Computed values

Q: What does r2SCAN give for Cd$_3$SeTe$_2$ (P3m1)?
A: The enthalpy of formation is -0.62 eV/atom.

Task: estimate the r2SCAN result for copper metavanadate (P$\bar{1}$) (+1% uniaxial strain along [001]).
Answer: largest local magnetic moment (spin contribution) 0.664 Bohr magnetons, strain energy 0.275 meV/atom and uniaxial stress (tension positive) 0.664 GPa
When unstrained CuV2O6 (triclinic, P-1) is measured, the ordered moment is 0.72 μB (for Cu, 0 K, powder neutron diffraction with NMR extrapolation).

Task: estimate the r2SCAN+rVV10 result for Cs2Pd2CoS4 (Fmmm).
Answer: net magnetization 0.11 μ_B/atom

Task: estimate the HSE06 result for GaAl$_2$N$_3$ (I$\bar{4}$m2) (at 6 GPa).
Answer: calculated minimum direct energy gap 4.816 eV
Experiment gives GaAl2N3 (alloy, P63mc) a band gap of 4.87 eV (film, optical transmittance and reflectance).

Task: estimate the r2SCAN result for ordered AlP$_{0.6}$As$_{0.4}$ (R3m).
Answer: minimum optical phonon frequency ω$_{min}$ at the Γ point (imaginary modes negative) 64.20 cm-1

Task: estimate the r2SCAN result for W$_7$Ag (C2/m).
Answer: D(E) averaged from about 0.2 eV below to about 0.2 eV above E$_F$ 0.443 states/eV per atom

Q: What does r2SCAN give for Cd2Zn2S3Se (Cmm2) (+3.6% uniaxial strain along [010], other dimensions held)?
A: The strain energy is 9.327 meV/atom and the uniaxial stress (tension positive) is 3.501 GPa.

Q: What does PBEsol give for Lu$_2$Pd$_2$PBiO$_2$ (P4mm) (remark: without LO-TO splitting)?
A: The top zone-centre optical mode is 538 cm-1.

Q: What does r2SCAN0+SOC give for Cd2HgZnS4 (Pmm2)?
A: The V/N is 23.6 Å3/atom.

Q: What does HISS+SOC give for Ta4GeSiN2 (P-6m2)?
A: The calculated E$_{gap}$ is 0.00 eV.

Q: What does LDA give for VW$_2$ (I4/mmm)?
A: The calculated E$_{gap}$ is 0.00 eV.

Task: estimate the r2SCAN result for A-type yttrium(III) oxide (P$\bar{3}$m1).
Answer: mean κ$_{lat}$ (T = 300 K) 6.018 W/m-K, κ$_L$ (⊥ c, 300 K) 6.027 W/m-K, c-axis lattice thermal conductivity at 300 K 6.000 W/m-K and mean phonon thermal conductivity κ$_{ph}$ at 300 K, excluding phonon-isotope scattering 6.020 W/m-K
Measurements on Y2O3 (Ia-3) find a thermal conductivity of 13.4 W/(m K) (single crystal, undoped). Measurements on Y2O3 (cubic, Ia-3) find a thermal conductivity of 14 W/(m K) (polycrystal, 300 K).

Q: What does PET-OMAD-S (machine-learned potential) give for ordered Sc$_{0.5}$Al$_{0.5}$N (P4/nmm)?
A: The G$_{Hill}$ is 173.1 GPa, the Young's modulus E in the Hill approximation is 409.2 GPa, the elastic stiffness coefficient c$_{11}$ is 441.9 GPa, the elastic stiffness coefficient c$_{12}$ is 43.48 GPa, the elastic stiffness coefficient c$_{13}$ is 133.3 GPa and the elastic stiffness coefficient c$_{33}$ is 435.2 GPa.

Q: What does PET-OMAD-S (machine-learned potential) give for ordered In$_{0.25}$Ga$_{0.75}$N (Amm2) (+2% biaxial strain in the (001) plane, other dimensions held)?
A: The strain energy is 10.61 meV/atom and the average in-plane stress (tensile positive) is 6.566 GPa.

Q: What does PBEsol give for GaBP$_2$ (P$\bar{4}$m2)?
A: The G$_{Hill}$ is 83.90 GPa, the Young's modulus E in the Hill approximation is 203.2 GPa, the elastic stiffness coefficient c$_{11}$ is 234.4 GPa, the elastic stiffness coefficient c$_{12}$ is 34.48 GPa and the elastic stiffness coefficient c$_{13}$ is 72.49 GPa.

Task: estimate the PBEsol result for LiFeF6 (P312).
Answer: G$_{Hill}$ 14.72 GPa, Young's modulus E in the Hill approximation 37.57 GPa, elastic stiffness coefficient c$_{11}$ 48.19 GPa, elastic stiffness coefficient c$_{12}$ 16.96 GPa, elastic stiffness coefficient c$_{13}$ 14.02 GPa and elastic stiffness coefficient c$_{33}$ 66.79 GPa